Simulation summary

## GaInN4Sc2 (P2/m, no. 10)
GGA-PBEsol results
mean Ga-site bond distance (CN = 6): 2.209 Å

## InS (I4/mcm, no. 140), under uniaxial strain of +0.75% in the [001] direction
DFT-LDA results
theoretical electronic band gap: 0.21 eV
measured: unstrained InS (Pnnm): band gap 1.9 eV (single crystal, 300 K, optical measurements)

## WP (P-6m2), +1.5% biaxial strain in the (0001) plane
GGA-PBEsol results
strain component in the direction normal to (0001): -1.013 %

## zinc-blende GaSb (F-43m)
GGA-PBEsol results
estimated Vickers hardness (empirical correlation): 4.607 GPa
isotropic aggregate VP: 4.052 km s⁻¹
polycrystalline shear wave velocity: 2.340 km s⁻¹
Debye temperature from elastic wave velocities: 253.1 K
measured: Knoop hardness 450 kgf/mm², or 4.41 GPa (25 g load, orientation-dependent), longitudinal speed of sound 4.26 km/s (298 K), transverse speed of sound 2.52 km/s, Debye temperature 265 K

## CN2Nb2W (P3m1, no. 156)
MACE-MPA-0 (machine-learned potential) results
bulk modulus B: 352 GPa

## SSeSn (P-3m1, no. 164), under 2 GPa pressure
rev-vdW-DF2 results
theoretical electronic band gap: 0.45 eV
measured: SSeSn (alloy, P-3m1): band gap 1.59 eV (nanostructure, diffuse reflectance)

## NTa (P63/mmc, no. 194), lattice fixed to that of MoN
GGA-PBEsol results
electronic DOS in a window of about ±0.2 eV centered on the Fermi energy: 0.271 states/eV per atom

## Te4Ti3 (C2/m, no. 12), +0.5% equibiaxial strain in (001)
GGA-PBE results
cell parameter a: 14.48 Å
length of lattice vector b: 3.829 Å
unit-cell parameter c: 7.069 Å
mass per unit volume: 6.358 g/cm^3
average distance from each atom to its closest neighbor: 2.763 Å
minimum distance from Ti to its nearest neighbors: 2.720 Å

## Al2AsSb (R3m)
GGA-PBE results
theoretical minimum direct energy gap: 0.361 eV

## NbO6Sr2Ti (P4/mmm, no. 123)
GGA-PBEsol results
cell parameter a: 3.959 Å
unit-cell parameter c: 7.919 Å
mass per unit volume: 5.512 g/cm^3
average distance from each atom to its closest neighbor: 2.121 Å
minimum distance from O to its nearest neighbors: 1.964 Å
maximum first-shell O–neighbour separation r_max: 1.996 Å

## MnCoNi6 (P4/mmm)
DFT-LDA results
electronic DOS in a window of about ±0.2 eV centered on the Fermi energy: 1.342 states/eV per atom
near-EF spin polarization: -49.98 %
highest spin magnetic moment among all atomic sites: 2.972 Bohr magnetons

## BaGd (Pm-3m, no. 221), +2% equibiaxial strain in (001)
GGA-PBE results
net spin moment: 3.88 μ_B/atom

## hexagonal InNi2, under 6 GPa pressure
PET-OMat-S (machine-learned potential) results
volume: 13.5 Å^3/atom
measured: InNi2 (P63/mmc) at ambient pressure: volume 13.56 Å³/atom (diffraction)

## TiSnTeSSe2, sheet, +2% biaxial strain in its plane
rSCAN results
ionisation energy: 5.92 eV

## MgSSeZn (P3m1, no. 156)
LAK results
theoretical electronic band gap: 2.69 eV

## Pb2HfRuO6 (C2/m)
r2SCAN+rVV10 results
electronic DOS in a window of about ±0.2 eV centered on the Fermi energy: 0.303 states/eV per atom
near-EF spin polarization: -100 %
highest spin magnetic moment among all atomic sites: 1.458 Bohr magnetons

## ordered Sn0.5Si0.5O2 (P2, no. 3)
vdW-DF-cx results
average electron effective mass: 0.64 m₀

## GeNbSi2Ti2 (P2/m, no. 10), +4.5% equibiaxial strain in (001)
PET-MAD-S 1.6 (machine-learned potential) results
volume: 16.2 Å^3/atom

## ScSe2Tl (R-3m, no. 166), under uniaxial strain of -1.2% in the [0001] direction
r²SCAN results
volume: 26.1 Å^3/atom

## C2GeTi (P63mc, no. 186), +1.6% equibiaxial strain in (0001)
PET-OMat-S+D3(BJ) (machine-learned potential) results
remark: without LO-TO splitting
highest phonon wavenumber at q = 0 (without LO–TO splitting): 735 1/cm

## FeMnTa (Amm2, no. 38)
r²SCAN results
remark: doubtful: it includes the strain energy of another functional's geometry
ΔHf: 0.02 eV/atom

## GaTi2 (P63/mmc, no. 194)
DFT-LDA results
electronic DOS in a window of about ±0.2 eV centered on the Fermi energy: 1.144 states/eV per atom

## PbCd2F6 (I4/mmm), +3% biaxial strain in the (001) plane
GGA-PBE results
strain component in the direction normal to (001): -2.103 %

## TiNiSi-type CoMnSi
GGA-PBE results
net spin moment: 1.15 μ_B/atom